Compound, Symmetry, Theory, Remark, Net magnetic moment [μB per atom], measured
YGe2 (yttrium germanide), "Cmcm, orthorhombic", r2SCAN meta-GGA, -, 0.00, -
LiHCO3·H2O, "Pc, monoclinic", r2SCAN+rVV10, -, 0.00, -
BaNi2Si2 (barium nickel silicide), "Cmcm, orthorhombic", DFT (PBE), -, 0.00, -
intermetallic Fe2NiIrPt, "Cm, monoclinic", r2SCAN meta-GGA, -, 1.58, -
Y4O4S3, "Amm2, orthorhombic", r2SCAN meta-GGA, -, 0.00, -
Hf7Ge2O18, "P321, trigonal", HSE06 hybrid DFT, -, 0.00, -
NaOs2Cl6, C2/m, r2SCAN meta-GGA, -, 0.00, -
RbInH2, Cmcm, r2SCANh, -, 0.00, -
NbMnSi, Pnma, r2SCAN meta-GGA, -, 0.71, -
LaRuI (lanthanum ruthenium iodide), "P63/mmc, hexagonal", r2SCAN+rVV10, -, 0.17, -
BaPbZr2O6 (barium lead zirconium oxide), "R3, rhombohedral", HSE06 hybrid DFT, -, 0.00, -
NaWF7, Cm, r2SCAN meta-GGA, -, 0.00, -
BiBr3, Cmc21, r2SCAN+D4, -, 0.00, -
KCo2Te2 (potassium cobalt telluride), "I4/mmm, tetragonal", r2SCAN meta-GGA, the magnetic order is undecided, 0.00, -
EuB6 (europium boride), "Pm-3m, cubic", r2SCAN meta-GGA, -, 0.98, saturation moment per atom = 1 μB (cubic hexaboride)
RbIrF6, R-3m, r2SCAN meta-GGA, -, 0.00, -
Ta2Os5IrB (tantalum osmium iridium boride), "P4/nmm, tetragonal", DFT (PBE), -, 0.00, -
BaSi(PO4)2, "C2/m, monoclinic", HSE06 hybrid DFT, -, 0.00, -
Co3Fe9O16 (cobalt iron oxide), "P2, monoclinic", r2SCAN+U, -, 0.25, -
Pa4OsTe3 (protactinium osmium telluride), "Im-3m, cubic", r2SCAN meta-GGA, -, 1.06, -
Ag2S, Cmcm, r2SCAN+rVV10, -, 0.00, -
CrPt3, P63/mmc, r2SCAN meta-GGA, -, 0.00, Cr0.25Pt0.75 (Pm-3m): saturation moment per atom = 0.63 μB (spontaneous magnetization)
Li2Tl, Cmcm, r2SCAN meta-GGA, -, 0.00, -
LiPtAl2O4 (lithium platinum aluminum oxide), "P-3m1, trigonal", DFT (PBE), -, 0.00, -
CsLu3As2Se2, "R-3m, rhombohedral", r2SCAN meta-GGA, -, 0.00, -
intermetallic Co7Pt, "P-6m2, hexagonal", r2SCAN meta-GGA, -, 1.64, -
KLaOsO6 (potassium lanthanum osmium oxide), "P312, trigonal", r2SCAN meta-GGA, -, 0.00, -
Cs2LiLuF6, Fm-3m, r2SCAN+rVV10, -, 0.00, -
BeO, Pbam, r2SCAN meta-GGA, -, 0.00, -
La4N2Se3, C2/c, DFT (PBE), -, 0.00, -
Mn2WSi (manganese tungsten silicide), "Fm-3m, cubic", r2SCAN meta-GGA, -, 0.00, -
CdMn4O5 (cadmium manganese oxide), "R-3m, rhombohedral", r2SCAN+U, -, 0.00, -